Computed values

Crystal & Space group & System & Theory & Calculated smallest direct gap [eV] & experiment \\
\hline
trigonal AlB2P3 & P3m1 & - & WC & 1.425 & - \\
rhombohedral CsLaIn2I6 & R3 & +0.8% biaxial strain in the (0001) plane & HSE & 3.176 & - \\
orthorhombic Ag2SbOF5 & Imm2 & - & evGW0@r2SCAN & 4.851 & - \\
trigonal SrPbTeO6 & P312 & +3% shear strain between [0001] and [11-20] & LDA & 1.891 & - \\
Rb2CaCdAs2 & P-4m2 & - & r²SCAN & 1.041 & - \\
orthorhombic Ti4Pt4Pb3Si & Amm2 & on the lattice of Ti4Pt4Ge3Si & HSE & 1.190 & - \\
trigonal AuAgCl6 & P312 & +3.38% shear strain between [0001] and [1-100] & PBE0 & 1.574 & - \\
sanmartinite (ZnWO4) & - & - & DD-r2SCANH & 5.064 & - \\
rhombohedral Be5SSe4 & R3m & - & DD-RSH-CAM & 5.249 & - \\
chalcopyrite CuInTe2 & - & - & HISS & 1.486 & band gap = 1.06 eV \\
Sr2V2O7 & C2/m & on the lattice of Ba2V2O7 & PBEsol0 & 5.699 & unstrained Sr2V2O7 (P-1): band gap = 2.97 eV (powder, UV-visible absorption edge) \\
hexagonal KIBr2 & P63/mmc & - & DD-RSH-CAM & 4.517 & - \\